At the MS1 level, Mg₂HfZr₇Zn₂ (space group I4mm, #107) shows a volume of 21.7 Å³/atom. According to r²SCAN+rVV10, MgZn4Se3Te2 (space group R3m) (-1% biaxial strain in the (0001) plane) has a volume of 25.2 Å³/atom. According to optB88-vdW, GaAlAsSb (space group R3m, #160) has a volume of 27.5 Å³/atom. According to PET-MAD-S 1.6+D3(BJ) (machine-learned potential), ScZn₃AlO₆ (space group R3m, #160) has a volume of 11.1 Å³/atom. At the r2SCAN level, NaMnSe₂ (space group I4̄m2, #119) shows a volume of 23.7 Å³/atom. According to r²SCAN+D3(BJ)-ATM, In2AlGaSe6 (space group P1) (at 6 GPa) has a volume of 23.7 Å³/atom. According to PET-OMat-S (machine-learned potential), Ca₂PtBi₃ (space group R32, #155) (remark: doubtful: this method may have relaxed the cell to another structure than the given one) has a volume of 31.0 Å³/atom. According to SOGGA, LiSnAs (space group R3̄m, #166) has a volume of 21.4 Å³/atom. At the r2SCAN level, Cu₄Zn₂Si₂Se₇S (space group Pm, #6) shows a volume of 20.7 Å³/atom. According to PBEsol, Sc₂S₂Te (space group Immm, #71) has a volume of 24.1 Å³/atom. At the r2SCAN level, BeCuF₄ (space group P2₁/c, #14) shows a volume of 9.3 Å³/atom. At the r²SCAN+D4 level, GaBP₂ (space group R3m, #160) (+3% uniaxial strain along [1-100]) shows a volume of 16.0 Å³/atom. According to r2SCAN, RuAsSe (space group P2₁/c, #14) has a volume of 17.7 Å³/atom. According to r2SCAN, LiCuIn₂TeSe₃ (space group Cm, #8) has a volume of 26.8 Å³/atom. According to PBEsol+D3(BJ), lithium aluminum disulfide (space group P4̄m2, #115) has a volume of 18.8 Å³/atom. At the PBEsol level, Nb₃Rh (space group Fm3̄m, #225) shows a volume of 16.3 Å³/atom. Experiment gives Nb3Rh (Pm-3n) a volume of 16.73 Å³/atom (diffraction). At the LDA level, LaTaO4 (space group Cmc21) shows a volume of 13.2 Å³/atom. When it is measured, the volume is 13.61 Å³/atom (diffraction). According to rVV10, Nb₃Se₂Te₄ (space group P3m1, #156) has a volume of 26.9 Å³/atom. According to GFN1-xTB (tight binding), GeBi2Se4 (space group R-3m) (at 0.5 GPa) has a volume of 23.7 Å³/atom. According to PET-OMAD-S (machine-learned potential), CsF₂ (space group I4/mmm, #139) has a volume of 20.3 Å³/atom. At the PET-MAD-S 1.6 (machine-learned potential) level, GaAlBSb₃ (space group C222₁, #20) shows a volume of 24.9 Å³/atom. According to r2SCAN, AuCuAl2O4 (space group P-6m2) (at 4 GPa) has a volume of 10.3 Å³/atom. At the SevenNet-l3i5 (machine-learned potential) level, D03 Fe₃Ga shows a volume of 11.9 Å³/atom. Experiment gives Fe3Ga (Pm-3m) a volume of 12.45 Å³/atom (diffraction). At the PBEsol level, Sn₇C (space group Pm, #6) shows a volume of 29.1 Å³/atom.